Formula, Symmetry, Case, Method, Remark, Result, measured
AlHf2Ni4Zn, P-3m1, -, hybrid DFT (HSE06), -, calculated VBM–CBM gap 0.00 eV, -
PSb2Sc6, P-62m, "V_Sb^{0} center, 27-atom cell, chemical potentials of the pure elements", r2SCAN+rVV10, -, formation enthalpy 4.09 eV, -
Pt2NiCu3, C2/m, "(100) surface, 11.7 Å film", PET-OMat-S (machine-learned potential), -, surface energy γ 1.90 J m⁻², -
Mo3Se4Te4W, -, "V_Te^{0} center (site 2 of 4) in a sheet, periodic cell with 72 atoms", DFT (r2SCAN), doubtful, EA 4.63 eV, -
S2SeSr3, P-3m1, -, DFT-PBEsol, doubtful: it relaxed to a cell whose proportions differ from the given one's by over 8%, volume 27.6 Å³/atom, -
AsCa2PSn2, P4mm, -, PET-OMAD-S (machine-learned potential), -, Hill-averaged shear modulus G_H 19.71 GPa; isotropic Young's modulus in the Voigt–Reuss–Hill (VRH) scheme 51.76 GPa; elastic stiffness coefficient c11 78.32 GPa; elastic stiffness coefficient c12 48.46 GPa; elastic stiffness coefficient c13 15.62 GPa; elastic stiffness coefficient c33 99.35 GPa, -
Ni6PdPt2, P42/mnm, -, DFT (r2SCAN), without LO-TO splitting, highest optical phonon frequency at Γ 261 cm⁻¹, -
HgNaPS4(100), I-4, d_slab = 15.9 Å, DFT-PBEsol, "doubtful: the cells may differ in a second way, such as a distortion that only some of them made, so their differences needn't come from the stated change", EA 3.32 eV, -
Au2CuNi3Sn6, P-3m1, -, DFT (LDA), -, density of states within about 0.4 eV of the Fermi energy 0.445 states/eV per atom, -
Ca2In8Sn, Cmmm, "Sr_Ca center, 1 out of 6", DFT (r2SCAN), -, density of states within about 0.4 eV of the Fermi energy 0.465 states/eV per atom, -
CaPt3Sc2, P4/mmm, -, DFT-PBEsol, -, bulk modulus B_0 112 GPa, -
AgSe4Te(010), P2/c, d_slab = 7.9 Å, hybrid DFT (HSE06), doubtful: it includes the strain energy of another functional's geometry, surface energy γ 0.37 J m⁻², -
Au2InZr3, P4/mmm, "Hf_Zr center (next to 4 Au, 4 In and 4 Zr), 1 out of 12", r2SCAN+SOC, -, density of states within about 0.4 eV of the Fermi energy 0.847 states/eV per atom, -
Co3Ir2Rh, Pmm2, -, DFT (r2SCAN), -, density of states within about 0.4 eV of the Fermi energy 1.102 states/eV per atom; spin polarization ratio near the Fermi energy -30.77 %; largest local spin magnetic moment μ_spin 2.022 Bohr magnetons, -
Ca2GaMg3, R-3m, -, hybrid DFT (HSE06), -, density of states within about 0.4 eV of the Fermi energy 0.512 states/eV per atom; Hill-averaged shear modulus G_H 22.71 GPa; isotropic Young's modulus in the Voigt–Reuss–Hill (VRH) scheme 55.66 GPa; elastic stiffness coefficient c11 64.93 GPa; elastic stiffness coefficient c12 18.99 GPa; elastic stiffness coefficient c13 16.35 GPa, -
CoMn, P-3m1, -, DFT-PBEsol, -, volume 10.1 Å³/atom, -
ZnAg, Fd-3m, -, SevenNet-0 (machine-learned potential), -, volume 16.6 Å³/atom, ZnAg (Pm-3m): volume 15.72 Å³/atom (diffraction)
SbSe4Ti, C2/m, "nanosheet, 1 layer thick", DFT (LDA), -, energy of cleavage 0.25 J m⁻², -
PtSe2Te2Zr, P3m1, "V_Zr^{0} center (next to 3 Se and 3 Te), 36-atom cell, chemical potentials of the pure elements", rVV10, -, formation enthalpy 4.36 eV, -
As3Ga4In4Sb5, Cm, -, PET-OMat-S (machine-learned potential), -, E_form -0.16 eV atom⁻¹, -
Ni7Rh3(110), C2/m, d_slab = 13.8 Å, DFT (r2SCAN), -, magnetization M 0.91 Bohr magnetons per atom, -
Ge5SiSn2, Pm, "As_Sn center (next to 2 Ge and 2 Si), As doping level: 25%", hybrid DFT (HSE06), -, density of states within about 0.4 eV of the Fermi energy 0.172 states/eV per atom, -
BaSrTe2(110), P4/mmm, d_slab = 13.6 Å, MS0, -, EA 2.28 eV, -
K2MnSe2, Ibam, "Cu_Mn center, 1 out of 6", r2SCAN+rVV10, not the ground state, total spin magnetic moment of the cell 24 Bohr magnetons; largest local spin magnetic moment μ_spin 4.399 Bohr magnetons, -
Ge5SSe3SnTe2, Cm, -, PET-OMat-S (machine-learned potential), -, aggregate shear-wave velocity V_S 1.814 km/s; Debye temperature from elastic wave velocities 202.6 K, -
Cd2S3Zn, Pmn21, -, hybrid DFT (HSE06), -, calculated minimum direct energy gap 2.311 eV, -
Cu3Zn, I4/mmm, "Ga_Zn center, 1 out of 9", DFT (r2SCAN), -, energy of substitution -0.12 eV, -
Rb4SSe(11-20), R-3m, d_slab = 5.5 Å, DFT-PBEsol, -, EA 1.45 eV, -
Ba3CaMg2, P4/mmm, -, PET-OMat-S (machine-learned potential), -, lowest zone-center optical phonon frequency (negative if imaginary) 38.43 cm⁻¹, -
Al4MoRh6W, I4/mmm, -, DFT (LDA), -, E_form -0.77 eV atom⁻¹, -
Al10Nb3Ti3, Cmmm, "V_Al^{0} center (next to 6 Al, 2 Nb and 4 Ti), periodic cell with 32 atoms", DFT (LDA), -, density of states within about 0.4 eV of the Fermi energy 0.608 states/eV per atom, -
HfMoN6Zr4, Pm, -, DFT-PBEsol, -, density of states within about 0.4 eV of the Fermi energy 0.383 states/eV per atom, -